Computed values

- AlZr (Fm-3m), no spin: r²SCAN atomic volume 22 A^3/atom
- SrPdZr7O16 (P1): r²SCAN0 atomic volume 12 A^3/atom
- Ca8In15O32Sb (R-3m), no spin: r²SCANh atomic volume 14 A^3/atom
- AuRh3Zn4 (Pmmm): r²SCAN atomic volume 14 A^3/atom
- CuHf4Ru (P4/mmm): r²SCAN atomic volume 19 A^3/atom
- Gd8MnAl7O24 (P-1): HSE atomic volume 11 A^3/atom
- B2NbTi (Amm2): r²SCAN atomic volume 11 A^3/atom
- Pd4SbSn (Pnma): r²SCAN atomic volume 17 A^3/atom
- LaScSe3 (Pnma): HSE atomic volume 25 A^3/atom
- Ni3Sn-type AlLa3 (P6_3/mmc): r²SCAN atomic volume 31 A^3/atom
- LaCuOS (P4/nmm): HSE atomic volume 17 A^3/atom [lab value: volume = 17.00 Å³/atom (diffraction)]
- AlI3Rb (P2_1/c): r²SCAN+rVV10 atomic volume 43 A^3/atom
- ClCrO (Pmmn): r²SCAN+rVV10 atomic volume 16 A^3/atom
- Cl6ZnZr (P-31c): r²SCAN+rVV10 atomic volume 25 A^3/atom
- GaSc4Te (Pnma): r²SCAN+rVV10 atomic volume 22 A^3/atom
- MgNaP (P4/nmm): r²SCAN atomic volume 21 A^3/atom
- CuAu-ordered CuInTe2 (P-4m2): HSE atomic volume 31 A^3/atom [lab value: CuInTe2 (I-42d): volume = 29.33 Å³/atom (diffraction)]
- MnTiSe5 (P21/m): r²SCAN+rVV10 atomic volume 22 A^3/atom
- La2Au2O5(OH) (P1): r²SCAN atomic volume 15 A^3/atom
- NaCl-type OSr: HSE atomic volume 17 A^3/atom [lab value: volume = 17.01 Å³/atom (diffraction)]
- In2O6W (P321): r²SCAN atomic volume 12 A^3/atom
- O6Rb (C2/c): r²SCAN atomic volume 15 A^3/atom
- GeNi27Si26 (Pm-3m): r²SCAN atomic volume 11 A^3/atom
- Bi2PbTe4 (R-3m): HSE06+D3 atomic volume 33 A^3/atom